Si4P3H7 (space group R3, no. 146); HSE; calculated energy band gap: 3.9 eV
lutetium oxychloride (space group P4/nmm, no. 129), ISPIN = 1; HSE06+D3; calculated energy band gap: 6.7 eV
Al3CrO4(OH)4 (space group Pm); HSE; calculated energy band gap: 5.6 eV
Eu8O9Br2 (space group P-3m1); GGA-PBE; calculated energy band gap: 0.0 eV
MgH2SO4F2 (space group P21/m, no. 11); HSE06+D3; calculated energy band gap: 8.2 eV
Sr2MnRu3Ge4 (strontium manganese ruthenium germanide) (space group C2, no. 5); GGA-PBE; calculated energy band gap: 0.0 eV
ordered GaSe0.5S0.5 (space group P63mc, no. 186); r²SCAN; calculated energy band gap: 1.9 eV
ZnHfF6 (zinc hafnium fluoride) (space group P312, no. 149); HSE; calculated energy band gap: 8.6 eV
YAcSeS2 (space group Cmc21); HSE; calculated energy band gap: 1.7 eV
WICl (space group P1, no. 1), ISPIN = 1; r2SCAN+rVV10; calculated energy band gap: 2.0 eV
RbBiF4 (rubidium bismuth fluoride) (space group I41/amd, no. 141); HSE; calculated energy band gap: 5.9 eV
BiInTe3 (bismuth indium telluride) (space group P3m1, no. 156); rev-vdW-DF2; calculated energy band gap: 0.4 eV
silver monofluoride (space group P63/mmc, no. 194); HSE; calculated energy band gap: 1.3 eV; vs lab value: AgF (Fm-3m): band gap = 2.8 eV (4.8 K)
manganese(II) selenide (space group P-3m1, no. 164); HSE; calculated energy band gap: 2.8 eV; vs lab value: MnSe (NaCl type, Fm-3m): band gap = 2.5 eV
delafossite AgScO2 (space group R-3m); r2SCANh; calculated energy band gap: 3.3 eV; vs lab value: optical gap = 3.8 eV (powder, diffuse reflectance)
cubic potassium hexabromostannate (space group Fm-3m, no. 225); HSE; calculated energy band gap: 2.2 eV
bismuth monobromide (space group C2/m, no. 12); HSE; calculated energy band gap: 1.2 eV
CaThF6 (space group Fm-3m); HSE; calculated energy band gap: 8.9 eV
Cu9O2(PO4)4(OH)2 (space group P-1); HSE; calculated energy band gap: 3.6 eV
Cu2VPN4 (space group I-4); r2SCAN+rVV10; calculated energy band gap: 0.2 eV
MnSbO4 (space group P21/c); r2SCAN+U; calculated energy band gap: 1.2 eV
CsLiO (cesium lithium oxide) (space group I4/mmm, no. 139); r²SCAN; calculated energy band gap: 1.9 eV
germanium oxide (space group P2/m, no. 10); r2SCAN+rVV10; calculated energy band gap: 2.6 eV; vs lab value: GeO2 (amorphous): optical gap = 5.6 eV (absorption edge, fused glass)
SrAuF (strontium gold fluoride) (space group P4/nmm, no. 129); HSE; calculated energy band gap: 1.0 eV